Simulation summary

- paraelectric SbSI: PBE+D3 elastic constant C33 33.1 GPa, elastic constant C44 24.7 GPa, elastic constant C66 10.6 GPa
- hexagonal La2O3: HSE06 elastic constant C33 138 GPa, elastic constant C44 62.8 GPa, elastic constant C66 44.1 GPa
- cubic F1 Li1 (Fm-3m): MS2 elastic constant C33 134 GPa, elastic constant C44 65.9 GPa, elastic constant C66 65.9 GPa [experiment: C44 = 63.6 GPa (NaCl type, single crystal, 298 K)]
- antifluorite Mg2Si: AM05 elastic constant C33 118 GPa, elastic constant C44 46.3 GPa, elastic constant C66 46.3 GPa [experiment: C44 = 46.4 GPa (300 K)]
- α-WSi2: r2SCAN elastic constant C33 586 GPa, elastic constant C44 220 GPa, elastic constant C66 217 GPa [experiment: C33 = 552.3 GPa, C44 = 211.6 GPa, C66 = 217.5 GPa]
- orthorhombic B2 Bi2 O7 Zn1 (Pba2): BLYP elastic constant C33 152 GPa, elastic constant C44 46.4 GPa, elastic constant C66 43.7 GPa
- L12 NbRh3: r2SCAN+rVV10 elastic constant C33 445 GPa, elastic constant C44 201 GPa, elastic constant C66 201 GPa
- cubic Br1 Na1 O3 (P213): BLYP elastic constant C33 41.8 GPa, elastic constant C44 14.1 GPa, elastic constant C66 14.1 GPa [experiment: C44 = 15.05 GPa (single crystal)]